How well do first-principles methods describe Rb2KInF6 (P21/c)?

Volume. Measurements give 18.60 Å³/atom (143 K, diffraction). Calculations give 18.76 Å³/atom with r²SCAN.